DFT results

| Compound | Symmetry | measured | Functional | Remark | Result |
|---|---|---|---|---|---|
| B11 ZrAg | P4/nmm | a = 3.468, c = 6.603 Å (diffraction) | HSE | - | length of lattice vector a 3.485 angstrom; unit-cell parameter c 6.618 angstrom |
| bixbyite indium sesquioxide | No. 206 | a = 10.11 Å (cubic) | SCAN | - | length of lattice vector a 10.140 angstrom |
| Na2Ta4O11 | R-3c | a = 6.198 Å (natrotantite) | PBE+D3 | - | length of lattice vector a 6.227 angstrom; unit-cell parameter c 36.780 angstrom |
| Os | P63/mmc | a = 2.74, c = 4.32 Å (hcp, 298 K) | revTPSS | - | length of lattice vector a 2.727 angstrom; unit-cell parameter c 4.310 angstrom |
| LaAl | No. 63 | - | rev-vdW-DF2 | - | length of lattice vector a 9.424 angstrom; b-axis lattice constant 7.728 angstrom; unit-cell parameter c 5.720 angstrom |
| Nd2Te3 | Pnma | a = 12.186, b = 4.387, c = 11.869 Å (153 K, diffraction, on the paper's own axes) | HSE | - | length of lattice vector a 12.300 angstrom; b-axis lattice constant 4.419 angstrom; unit-cell parameter c 12.012 angstrom |
| gadolinium orthoaluminate perovskite | No. 62 | a = 5.305, b = 7.449, c = 5.254 Å (295 K, diffraction, on the paper's own axes) | revPBE | - | length of lattice vector a 5.413 angstrom; b-axis lattice constant 7.557 angstrom; unit-cell parameter c 5.310 angstrom |
| rock-salt lithium bromide | - | a = 5.49 Å (NaCl structure, x-ray diffraction) | r²SCAN | - | length of lattice vector a 5.480 angstrom |
| Sm₄GaSbS₉ | No. 41 | a = 13.64, b = 13.983, c = 14.166 Å (293 K, diffraction, on the paper's own axes) | RPBE | - | length of lattice vector a 13.871 angstrom; b-axis lattice constant 14.314 angstrom; unit-cell parameter c 14.665 angstrom |
| orthorhombic iron disilicide | - | a = 9.863, b = 7.791, c = 7.833 Å (diffraction, on the paper's own axes) | optB86b-vdW | - | length of lattice vector a 9.857 angstrom; b-axis lattice constant 7.747 angstrom; unit-cell parameter c 7.796 angstrom |
| YAG (Y3Al5O12) | Ia-3d | a = 12.002 Å (garnet) | HSE | - | length of lattice vector a 11.992 angstrom |
| TiOCl | Pmmn | a = 3.354 Å (295 K, powder X-ray Rietveld refinement, on the paper's own axes) | LAK | - | length of lattice vector a 3.455 angstrom; b-axis lattice constant 3.776 angstrom; unit-cell parameter c 8.018 angstrom |
| NbFeSb | F-43m | a = 5.95 Å (half-Heusler, ceramic) | r2SCAN+D3 | - | length of lattice vector a 5.897 angstrom |
| delta-NaAsSe₂ | - | a = 5.83, b = 24.27, c = 11.82 Å (diffraction, on the paper's own axes) | GGA-PBEsol | - | length of lattice vector a 5.744 angstrom; b-axis lattice constant 24.226 angstrom; unit-cell parameter c 11.762 angstrom |
| Tl₄CdI₆ | No. 128 | a = 9.231, c = 9.595 Å (293 K, diffraction) | BEEF-vdW | - | length of lattice vector a 9.701 angstrom; unit-cell parameter c 10.054 angstrom |
| plumbous oxide | No. 129 | a = 3.98, c = 5.02 Å (tetragonal) | BLYP | it relaxed far from the starting structure | length of lattice vector a 4.126 angstrom; unit-cell parameter c 11.361 angstrom |
| BaGa₂Ge₂O₈ | No. 14 | - | LDA | - | length of lattice vector a 8.650 angstrom; b-axis lattice constant 9.822 angstrom; unit-cell parameter c 9.260 angstrom; β 90.39 degrees |
| thallium gallium ditelluride | No. 140 | a = 8.429, c = 6.865 Å (diffraction) | LAK | - | length of lattice vector a 8.897 angstrom; unit-cell parameter c 7.078 angstrom |
| Fe2VSn | Fm-3m | a = 5.959 Å (diffraction) | PBE+D3 | - | length of lattice vector a 5.946 angstrom |
| YAl2 | Fd-3m | a = 7.86 Å (MgCu2 type (C15)) | B3LYP | - | length of lattice vector a 7.910 angstrom |
| β-magnesium molybdate | No. 12 | - | SCAN | - | length of lattice vector a 10.255 angstrom; b-axis lattice constant 9.239 angstrom; unit-cell parameter c 7.016 angstrom; β 107.21 degrees |
| kesterite CZGeS | - | a = 5.342, c = 10.51 Å (X-ray diffraction) | vdW-DF-cx | - | length of lattice vector a 5.295 angstrom; unit-cell parameter c 10.515 angstrom |
| SrFe12O19 | P63/mmc | a = 5.876 Å (magnetoplumbite) | HSE | - | length of lattice vector a 5.879 angstrom; unit-cell parameter c 23.030 angstrom |
| YCu2 | Imma | a = 4.308, b = 6.891, c = 7.303 Å (diffraction, on the paper's own axes) | r2SCAN0 | - | length of lattice vector a 4.290 angstrom; b-axis lattice constant 6.854 angstrom; unit-cell parameter c 7.329 angstrom |